Computed values

formula	space group	system	functional	remark	result	measured
InAl2PAs2	I-4m2	at 1 GPa	PW91	-	hole mass (harmonic mean over directions) 0.196 m_e	-
Zn₅MgSTe₅	P3m1	-	DFT (LDA)	-	calculated band gap 0.71 eV	-
Ga8SnGeO16	P-1	-	MACE-MPA-0+D3(BJ) (machine-learned potential)	-	lowest optical phonon at the zone centre (negative if imaginary) 100.1 cm⁻¹	-
AlLuSc₂O₆	P6̄m2	at p = 1.5 GPa	DFT-PBEsol	-	volume 11.7 Å³ per atom	-
SnSSe	-	sheet	DFT (LDA)	doubtful	electron affinity 5.58 eV	-
RuNiGe2	P21/m	-2.4% biaxial strain in the (001) plane	DFT-PBEsol	-	density of states within about 0.2 eV of the Fermi level 0.383 states/eV per atom; energy relative to the unstrained cell 13.61 meV/atom; mean in-plane stress, positive in tension -6.452 GPa	-
elemental bismuth-IV	Cmce	-	DFT-PBE	-	lattice constant a 11.50 Å; lattice constant b 6.756 Å; lattice constant c 6.696 Å; density 10.67 g/cm³; mean distance to the nearest neighbour 3.334 Å; shortest distance from Bi to another atom 3.297 Å	Bi (Cmce): a = 4.53, c = 4.87 Å (film, 1 layer, 295 K, STM, on the paper's own axes); Bi (native bismuth, R-3m): density = 9.8 g/cm³
hexagonal trisodium bismuthide	P6₃/mmc	-	DFT-PBEsol	-	density 3.782 g/cm³; mean distance to the nearest neighbour 3.163 Å; lattice constant a 5.411 Å; lattice constant c 9.628 Å; mean distance from the Bi site to its 11 nearest neighbours 3.351 Å	density = 3.7 g/cm³, a = 5.448 Å (X-ray diffraction)
As₄SeO	Pc	at p = 1 GPa	PBEsol+D3(BJ)	-	density of states within about 0.4 eV of the Fermi level 0.329 states/eV per atom	-
akimotoite (MgSiO3)	R-3	-	PET-MAD-S 1.6 (machine-learned potential)	-	shear modulus (Hill average) 133.4 GPa; Young's modulus (Hill average) 327.9 GPa; elastic constant C11 450.2 GPa; elastic constant C12 138.7 GPa; elastic constant C13 69.95 GPa; elastic constant C33 373.6 GPa	shear modulus = 131 GPa (single crystal, Brillouin spectroscopy), C11 = 457 GPa (single crystal, Brillouin spectroscopy at room conditions), C12 = 168 GPa (ilmenite structure, 298 K), C13 = 70 GPa (ilmenite, single crystal), C33 = 382 GPa (ilmenite structure, 298 K); MgSiO3 (phase not stated): Young's modulus = 90 GPa (ceramic)
half-Heusler yttrium platinum antimonide	-	+2% isotropic strain within the (001) plane	PET-OMat-S (machine-learned potential)	-	energy relative to the unstrained cell 9.968 meV/atom; mean in-plane stress, positive in tension 3.230 GPa	-
ZnSnO2	P4mm	-	r²SCAN+D3(BJ)	-	mean electron mass 0.51 electron masses	-